Simulation summary

A P-on-C substitution in Nb3Mo3CN5 (P3m1) (1 of 4 replaced) was studied in DFT (r2SCAN), where its electronic density of states near the Fermi level (within about 0.4 eV) equals 0.435 states/eV per atom. Within hybrid DFT (HSE06), a Te-on-Bi substitution in hexagonal K3Bi (P6_3/mmc) (1 of 6 replaced) (remark: doubtful) is found to have a net μ_spin per cell of 0.999 μ_B. A Be-on-B substitution in Li2AlBS4 (I-4) (1 of 8 replaced) was studied in HSEsol (remark: doubtful: the moment doesn't fit the electron count, so bands are partly filled on this k-mesh), where its calculated widest gap in the density of states around EF equals 3.651 eV, its calculated HOMO-LUMO gap equals 0.000 eV, its net μ_spin per cell equals 0.750 μ_B and its highest spin moment of any atom equals 0.069 μ_B. Within HSE06+D3, TaOI2 (C2/m) is found to have an average spacing between adjacent layers of 7.648 angstrom. Within DFT-PBEsol, a neutral O vacancy (6-fold site) in Sr2CrTaO6 (I4/m) (30-atom cell) (remark: not the ground state) is found to have a net μ_spin per cell of 9 μ_B and a highest spin moment of any atom of 2.561 μ_B. Within optB88-vdW, La2RhSn4 (Amm2) is found to have an electronic density of states near the Fermi level (within about 0.2 eV) of 0.527 states/eV per atom. Within evGW0@PBEsol, a ScNbCo2Sb2(010) slab (Pmn2_1) (d_slab = 8.4 Å) (remark: doubtful: the gap is so narrow that the bands may be crossed or inverted) is found to have a calculated direct band gap of 0.037 eV. GeI2 (R-3m) was studied in rVV10, where its conduction-band effective mass equals 0.28 m_0. Within DFT-PBEsol, Pt7Sn3 (C2/m) is found to have an enthalpy of formation of -0.37 eV per atom. A Sn-on-Sb substitution in Sr2PtNSb (P4/mmm) (1 of 6 replaced) was studied in hybrid DFT (HSE06), where its energy of substitution equals 1.10 eV. AuInSb (F-43m) was studied in r2SCAN+D3(BJ)-ATM+SOC, where its electronic density of states near the Fermi level (within about 0.4 eV) equals 0.500 states/eV per atom. The (100) surface of BeZnGe2As4 (I-4) (8.3 Å film) was studied in r2SCAN+D3(BJ)-ATM, where its calculated direct band gap equals 0.698 eV. In the lab, undoped Ca3WO6 (P21/c) shows a band gap of 3.6 eV (powder, diffuse reflectance). Within DFT (r2SCAN), V substituting for W (site 1 of 2) in Ca3WO6 (R-3) (1 in 4) is found to have a calculated widest gap in the density of states around EF of 2.624 eV and a calculated HOMO-LUMO gap of 0.000 eV. Zn2SiGeP3Sb (P1) was studied in HISS, where its mean atomic volume equals 21.1 Å³/atom. Mo3ReS4Se4 (P3m1) was studied in GFN1-xTB (tight binding) (remark: doubtful: it relaxed to a cell whose proportions differ from the given one's by over 8%), where its electronic density of states near the Fermi level (within about 0.4 eV) equals 0.371 states/eV per atom. Within r2SCAN-L, a Sn-on-Ga substitution in Hf2Cu2Ga (P4/mbm) (1 of 6 replaced) (remark: doubtful: it includes the strain energy of another functional's geometry) is found to have an energy of substitution of 0.01 eV. Within DFT (LDA), a sheet of Sn2Se3Te (Pmn21) (2 layers) (remark: doubtful) is found to have a conduction band minimum below the vacuum level of 5.43 eV. In the lab, V2O4 (monoclinic distorted rutile, P21/c) shows a formation enthalpy of -341.2 kcal/mol (298.15 K). Within WC, VO2 (Cmcm) (remark: doubtful: it includes the strain energy of another functional's geometry) is found to have an enthalpy of formation of -2.47 eV per atom. CdHgS2 (P-4m2) was studied in PET-OMat-S (machine-learned potential), where its enthalpy of formation equals -0.38 eV per atom. A Sn-on-Al substitution in Ta5AlSi2 (Fmmm) (1 of 4 replaced) was studied in DFT-PBEsol, where its energy of substitution equals 0.59 eV. Within DFT (r2SCAN), a Ti3Pt5(110) slab (P4/mmm) (d_slab = 4.7 Å) is found to have an average nearest-neighbor distance of 2.532 angstrom, a separation of the film's two opposite outermost atomic planes of 2.287 angstrom and a shortest interatomic distance of 2.488 angstrom. CuAl2Se4 (I-42m) was studied in hybrid DFT (HSE06) (remark: doubtful: it includes the strain energy of another functional's geometry), where its enthalpy of formation equals -0.72 eV per atom. Within DFT (LDA), a (010) film of Cd2HgTe3 (about 14 Å thick ({110} on the underlying cubic axes)) is found to have an E_vac − E_VBM of 5.21 eV. A Ge-on-Fe substitution (next to 8 Fe) in D03 Fe3Ga (Fm-3m) (16.7% Ge doping) was studied in DFT-PBEsol, where its lattice constant a equals 5.641 angstrom, its average bond length at the dopant site (8 nearest neighbors) equals 2.444 angstrom and its relative change in volume per atom equals -1.288 %.